crystal	space group	case	functional	remark	result	lab value
Zr8C5	R-3m, rhombohedral	-	r2SCAN with the coupling to phonons	-	Sommerfeld coefficient γ in r2SCAN, with any correction for spin-orbit coupling 10.73 mJ/(mol K²)	-
413 MAX phase AlTi4N3	-	-	r2SCAN meta-GGA	-	depth of absorption at 30.4 nm by TDDFT 11.5 nm; depth of absorption at 58.4 nm by TDDFT 8.7 nm; reflectance at 30.4 nm by TDDFT 1.11 %; reflectance at 58.4 nm by TDDFT 10.5 %	-
PaZrTc2	P21/m, monoclinic	-	r2SCAN, for the best-conducting or the mean polarisation	above a zero of ε1 at 0.78 eV that is too damped to count	energy of the lowest plasmon for the best-conducting or the mean polarisation 12.84 eV	-
ScInTe3	Cmc21, orthorhombic	-	HSE06+D3	-	volume 31 Å³ per atom	-
ZnInGaTe4	I-4, tetragonal	-	Boltzmann equation in r2SCAN+rVV10	-	share of the lattice thermal conductivity that is tunnelling between modes at 300 K by the Boltzmann equation in r2SCAN 1.08 %; ratio of the best direction's lattice thermal conductivity to the worst's at 300 K by the Boltzmann equation in r2SCAN 1.27; lattice thermal conductivity in its worst direction at 300 K by the Boltzmann equation in r2SCAN 3.69 W/(m K); mean width of the phonons, as a share of their frequency, at 300 K by the Boltzmann equation in r2SCAN 0.95 %; mean lattice thermal conductivity at 300 K by the Boltzmann equation in r2SCAN 4.34 W/(m K)	-
NbWB	Cmcm, orthorhombic	-	r2SCAN meta-GGA	-	formation energy -0.6 eV per atom	-
chalcopyrite MgSnAs2	I-42d	(110) surface	r2SCAN+rVV10	-	surface energy 0.8 J/m²	-
Cd2Sn2As3P	C2	-	r2SCAN+rVV10	-	density 5.47 g/cm³; energy above competing phases 2 meV/atom; cohesive energy 2.96 eV/atom	-
Nb6InSb	Pm-3, cubic	-	r2SCAN meta-GGA	the magnetic order is undecided	net magnetic moment 0.1 μB per atom	-
Sc5Bi4Te	I4/m, tetragonal	-	rev-vdW-DF2	-	net magnetic moment 0.0 μB per atom	-
pseudowollastonite-type barium germanate	-	-	r2SCANh	-	electronic permittivity 2.82; lowest optical vibration at Γ 65 cm⁻¹; highest vibration at Γ, with the longitudinal shift 884 cm⁻¹	-
Zn2SiS4	I-42m	-	HSE06 hybrid DFT	-	lattice thermal conductivity along a at 300 K by the Boltzmann equation in HSE06 11.60 W/(m K); lattice thermal conductivity along b at 300 K by the Boltzmann equation in HSE06 11.60 W/(m K); lattice thermal conductivity along c at 300 K by the Boltzmann equation in HSE06 16.43 W/(m K); free path beyond which half of the heat is carried at 300 K by the Boltzmann equation in HSE06 169.9 nm; mean lattice thermal conductivity with one isotope of each element at 300 K by the Boltzmann equation in HSE06 13.80 W/(m K); share of the heat-carrying phonons' scattering that is by four-phonon collisions at 300 K by the Boltzmann equation in HSE06 10.9 %	-
Ba6Ga2O	P21/c, monoclinic	-	Boltzmann equation in r2SCAN	without scattering by electrons or spins; metallic, and in good metals electrons carry most of the heat; the lattice part leaves out scattering by electrons, so may be too high	ratio of the lattice thermal conductivity in r2SCAN at 300 K in the best direction to that in the worst 1.24; lattice thermal conductivity in r2SCAN at 300 K in the worst direction 0.62 W/(m K); mean lattice thermal conductivity at 300 K by the Boltzmann equation in r2SCAN 0.70 W/(m K)	-
MnGe(P2O7)2	P1, triclinic	-	r2SCAN+U	-	shear modulus 55 GPa; Young's modulus 137 GPa	-
Pr3GaGe3	Imm2	-	r2SCAN meta-GGA	4f moments left out	net magnetic moment 0.0 μB per atom	-
ordered MgTe0.75S0.25	P-43m, cubic	-	r2SCAN+rVV10	-	density 3.51 g/cm³; energy above competing phases 48 meV/atom; cohesive energy 3.38 eV/atom	-
Y2O2(O2)	P-3m1, trigonal	-	HSE06 hybrid DFT	-	net magnetic moment 0.0 μB per atom	-
Li3Pd4	R-3	-	r2SCAN+rVV10	-	net magnetic moment 0.0 μB per atom	-
FeCo7	Fm-3m, cubic	-	r2SCAN, at 300 K with vibrations	-	volume at 300 K with vibrations by r2SCAN 11.07 Å³ per atom	-
(510)-oriented VW2Mo2 surface	C2/m, monoclinic	-	r2SCAN meta-GGA	-	work function 4.7 eV	-
Ca3MoO6	Cmc21, orthorhombic	-	r2SCAN meta-GGA	-	bulk modulus 58 GPa	-
BeGeN2	Pna21, orthorhombic	-	r2SCAN meta-GGA	-	density 4.96 g/cm³; energy above competing phases -161 meV/atom; cohesive energy 5.08 eV/atom	-
magnesium orthotellurate (Mg3TeO6)	R-3, rhombohedral	start: r²SCAN	GW (G₀W₀@r2SCAN)	-	theoretical band gap 6.4 eV	-
LaBiAl2O6	Imm2, orthorhombic	-	r2SCAN meta-GGA	-	net magnetic moment 0.0 μB per atom	-
ZrNbB3	Cmcm, orthorhombic	-	phonons alone in r2SCAN, at 300 K	-	mean free path of electrons at 300 K in r2SCAN 22.9 nm	-
CaZn2	Imma, orthorhombic	-	linear response in r2SCAN	-	electron-phonon coupling λ in r2SCAN 0.38	-
perovskite LaZrO2N	-	-	r2SCAN meta-GGA	-	net magnetic moment 0.0 μB per atom	-
Cd4TeSe3	I-42m	-	r2SCAN+rVV10	-	theoretical band gap 1.0 eV	-
Mn3Ni7Ge2	I4/mmm, tetragonal	-	r2SCAN meta-GGA	-	shear modulus 75 GPa; Young's modulus 198 GPa	-
(010)-oriented Ag2CdSiS4 surface	Pc, monoclinic	-	r2SCAN+rVV10	-	ionization potential 6.0 eV	-
NbSb3O7	P-1, triclinic	-	DD-RSH-CAM with spin-orbit coupling	-	theoretical excess of the least direct gap over the band gap by DD-RSH-CAM 0.05 eV	-
PrLuSe3	Cmcm	-	HSE06 hybrid DFT	4f levels left out	theoretical least direct gap 1.61 eV; theoretical band gap with spin-orbit coupling 1.06 eV	band gap = 1.56 eV (powder, diffuse reflectance)